Calculated properties

r2SCAN+rVV10 run on Lu3AgSiSe7 in P63 finished: formation energy = -1.4 eV per atom
r2SCAN+rVV10 run on ScI3 in R-3 finished: highest vibration at Γ, without the longitudinal shift = 256 cm⁻¹
r²SCAN run on Mg2V2O7 (magnesium pyrovanadate) in C2/m, #12 finished: volume = 12 Å³ per atom [experiment: Mg2V2O7 (P-1): volume = 12.13 Å³/atom (diffraction)]
HSE06 run on Zr3N4 (zirconium(IV) nitride) in R-3m, #166 finished: computed band gap = 1.9 eV [experiment: Zr3N4 (cubic Th3P4 type, I-43d): band gap = 1.6 eV (direct; spectroscopy combined with theory, soft X-ray spectroscopy)]
r²SCAN run on PbHClF2 in P21/m, #11 finished: electronic permittivity by r2SCAN = 3.60
r²SCAN run on BeRuSc2 in P4/mmm, #123 finished: resistivity at 300 K of a square wire 8 nm wide in r2SCAN = 25.7 μΩ cm
r²SCAN run on SnZnYb in P63mc, #186 finished: phonon-limited resistivity at 300 K along the best direction in r2SCAN = 14.46 μΩ cm
r²SCAN run on PtCr3 in Pm-3n, #223 finished: net magnetic moment = 0.0 μB per atom
r2SCAN, for the best-conducting or the mean polarisation run on rock-salt niobium nitride finished: energy of the lowest plasmon for the best-conducting or the mean polarisation = 16.24 eV
r²SCAN run on NaMg2Au in Fm-3m finished: lowest plasma frequency of any direction = 6.97 eV, highest plasma frequency of any direction = 6.97 eV, root-mean-square Fermi velocity = 10.29 10⁵ m/s, resistivity times mean free path = 10.8 10⁻¹⁶ Ω m², resistivity times mean free path, along the best axis = 10.8 10⁻¹⁶ Ω m², resistivity times mean free path, along the worst axis = 10.8 10⁻¹⁶ Ω m²
r²SCAN run on PdSr2SiC6 in P-6m2, #187 finished: formation energy = -0.3 eV per atom
r²SCAN run on ZrMg2Li in Fm-3m, #225 finished: computed band gap = 0.0 eV